First-principles data

When ordered Ta1.5Nb0.5Ni (Fmm2) is calculated with PET-OMat-S (machine-learned potential), the cell volume per atom is 16 Å^3/atom. We ran r²SCAN on MgSe (R3m) (ε_[1-100] = +0.8%, uniaxial) and found that its cell volume per atom is 26 Å^3/atom. When Ga3SbN3As (P3m1) is calculated with r²SCAN+SOC, the cell volume per atom is 16 Å^3/atom. We ran WC on Mg6Ga2N (Fm-3m) and found that its cell volume per atom is 18 Å^3/atom. When elpasolite Cs2AgBiBr6 (2 GPa) is calculated with HSE06, the cell volume per atom is 34 Å^3/atom. When Pd5Sn (C2/m) (-1.5% biaxial strain in the (010) plane) is calculated with PBEsol, the cell volume per atom is 15 Å^3/atom. We ran PBEsol on Li2Ga2SeSTe2 (P1) and found that its cell volume per atom is 25 Å^3/atom. When CaMnRhP2 (I-4m2) (ε_[100] = +1%, uniaxial) is calculated with HSE06, the cell volume per atom is 15 Å^3/atom. When YInGe2O7 (C2) (+2% biaxial strain in the (001) plane) is calculated with r²SCAN+rVV10+SOC, the cell volume per atom is 14 Å^3/atom. When Sr4Te3 (R-3m) (-1% uniaxial strain along [11-20]) is calculated with HSE06, the cell volume per atom is 41 Å^3/atom. We ran LDA on PdCo2Sn4 (R-3m) and found that its cell volume per atom is 18 Å^3/atom. When KCl3 (R-3m) is calculated with r²SCANh, the cell volume per atom is 39 Å^3/atom. We ran HSE06 on HfVW2 (Cmmm) and found that its cell volume per atom is 16 Å^3/atom. When WNb6Pd (I4/mmm) is calculated with HSE06, the cell volume per atom is 17 Å^3/atom. We ran PBEsol on MgRuIn (Pmmm) and found that its cell volume per atom is 20 Å^3/atom. When Nb3MoRu2 (Cmmm) is calculated with HISS, the cell volume per atom is 16 Å^3/atom. We ran LDA on MgTa2Zr (P4mm) and found that its cell volume per atom is 19 Å^3/atom. When Nb5Mo (Cmmm) (ε_[010] = -1.2%, uniaxial) is calculated with MACE-MPA-0 (machine-learned potential), the cell volume per atom is 18 Å^3/atom. We ran PET-MAD-S 1.6+D3(BJ) (machine-learned potential) on RaMgPH (P3m1) ((0001) biaxial strain, ε = +1%) and found that its cell volume per atom is 23 Å^3/atom. When Al3P2As (Imm2) ((100) biaxial strain, ε = +1.5%) is calculated with optB88-vdW, the cell volume per atom is 22 Å^3/atom. When LuWO4 (Cmmm) is calculated with TM, the cell volume per atom is 13 Å^3/atom. When GaAsS4 (I-4) (at 4.5 GPa) is calculated with AM05, the cell volume per atom is 20 Å^3/atom. When montroydite (HgO) (Pnma) (-1% biaxial strain in the (001) plane) is calculated with rVV10, the cell volume per atom is 17 Å^3/atom. In the lab, unstrained HgO (Pnma) shows a volume of 16.07 Å³/atom (diffraction). We ran r²SCAN on Ga2O3 (R3m) (-1% biaxial strain in the (0001) plane) and found that its cell volume per atom is 10 Å^3/atom. In experiments on unstrained Ga2O3 (C2/m), the volume is 10.44 Å³/atom (273 K, diffraction).